- Sr2SCl2 in R-3m, rhombohedral, lattice parameters set to Sr2SBr2 values: HSE06+D3 computed bandgap 5.00 eV
- HfV2Mn in Immm: r2SCAN computed bandgap 0.00 eV
- Mg2LaBa in P4/mmm, tetragonal: HSE06 computed bandgap 0.00 eV
- TiTa2 in I4/mmm, tetragonal: HSE06 computed bandgap 0.00 eV
- ZnRb2Se2 in Ibam, orthorhombic: r2SCAN0+SOC computed bandgap 3.97 eV
- LaCa4B3O10 in Cm, monoclinic: GW (G₀W₀@HSE06) computed bandgap 6.90 eV
- ordered Ta0.5Nb0.5Mo in P4/mmm, tetragonal: PBEsol+DMFT computed bandgap 0.00 eV
- Tl2ICl in Amm2, -1% biaxial strain in the (001) plane: optB88-vdW computed bandgap 1.63 eV
- CaTe in P63/mmc, hexagonal, +1.5% strain applied along the [1-100] axis: HSE06 computed bandgap 2.43 eV [experiment: unstrained CaTe (Fm-3m): optical gap 4.1 eV]
- Ga3AlO6 in R-3: r2SCAN+D3(BJ) computed bandgap 3.85 eV [experiment: Al0.5Ga1.5O3 (alloy, monoclinic beta, C2/m): band gap 5.15 eV (film, XPS energy loss onset)]
- Sn5GeSe6 in C2/m, monoclinic: SCAN+rVV10 computed bandgap 0.00 eV
- Cs2TlCl3 in Immm: HSE06 computed bandgap 5.00 eV
- MgNaBN2 in I-4m2, tetragonal: HSEsol computed bandgap 2.92 eV
- NiZnAl4 in I41/amd: HSE06 computed bandgap 0.00 eV
- SnGaKS4 in I-4, tetragonal, -1.5% equibiaxial strain in (001): rev-vdW-DF2 computed bandgap 2.29 eV [experiment: unstrained SnGaKS4 (cubic, Pa-3): band gap 2.1 eV]
- VP in I41md, tetragonal: PBEsol+DMFT computed bandgap 0.00 eV